PbTl4Te3 (#140) by HSE06 -> theoretical minimum direct band gap 0.37 eV, theoretical energy gap including spin-orbit interaction 0.08 eV, theoretical minimum direct band gap with spin-orbit coupling 0.08 eV [measured: band gap 0.19 eV (tetragonal, single crystal, ellipsometry / UV-vis diffuse reflectance)]
Ca2PtIn8 (P4/mmm) by r2SCAN -> formation enthalpy -0.47 eV per atom
NiDy6Cl10 (#2) by r2SCAN+rVV10 -> V/N 26.4 Å³ per atom
CuPt3Sr2Ge4 (#115) by r2SCAN -> plasma energy 4.64 eV, RMS Fermi velocity 6.27 ×10⁵ m/s, ρλ 15.0 ×10⁻¹⁶ Ω m², lowest free-carrier plasma energy 3.19 eV, max. plasma freq. 5.22 eV, best-axis ρλ 11.7 ×10⁻¹⁶ Ω m²